DFT results

trigonal InAlP$_2$(11-20) (P3m1), 6.0 Å film | hybrid DFT (HSE06) | computed smallest direct gap 2.137 eV; vs measured: In0.5Al0.5P (zincblende random alloy, F-43m): smallest direct gap = 2.6 eV (film, low-temperature optical absorption)
rutile SnO$_2$(001), 8.1 Å film | HSEsol | computed smallest direct gap 1.935 eV; vs measured: SnO2 (P42/mnm): band gap = 3.5 eV (n-type electrode)
trigonal MgZnO$_2$(11-20) (P3m1), 8.2 Å film | HSE06@PBE | computed smallest direct gap 3.906 eV; vs measured: MgZnO2 (alloy, P63mc): band gap = 4.5 eV (film)
monoclinic WMoSe$_4$ (Cm), freestanding sheet, 1 layer | PBE0@PBE | computed smallest direct gap 2.779 eV; vs measured: bulk WMoSe4 (alloy, P63/mmc): smallest direct gap = 1.6 eV (80 K, reflectance)